Computed values

KInS2 (space group #15) by r2SCANh -> a-axis length 11.062 Å, b-axis length 11.060 Å, c-axis lattice parameter 15.067 Å, beta 100.94 deg
Gd(NO3)(OH)2 (space group #4) by rVV10 -> a-axis length 6.344 Å, b-axis length 3.754 Å, c-axis lattice parameter 7.719 Å, beta 96.99 deg
NaYTe4O10 (space group P42/nbc) by r²SCAN -> a-axis length 8.987 Å, c-axis lattice parameter 13.429 Å [measured: a = 8.934, c = 13.485 Å (298 K, diffraction)]
In4(P2S6)3 (space group #14) by PBEsol -> a-axis length 6.962 Å, b-axis length 10.498 Å, c-axis lattice parameter 18.171 Å, beta 106.76 deg
L21 Ni2MnGa by rev-vdW-DF2 -> a-axis length 5.766 Å [measured: a = 5.823 Å (cubic austenite)]
FeOCl (space group Pmmn) by vdW-DF-cx -> a-axis length 3.334 Å, b-axis length 3.659 Å, c-axis lattice parameter 7.940 Å [measured: a = 3.302, b = 3.78, c = 7.917 Å (diffraction, on the paper's own axes)]
L12 CoPt3 by optB88-vdW -> a-axis length 3.888 Å [measured: a = 3.831 Å (ordered Cu3Au type)]
dysprosium arsenide (space group #225) by HSEsol -> a-axis length 5.745 Å [measured: a = 5.78 Å (NaCl type)]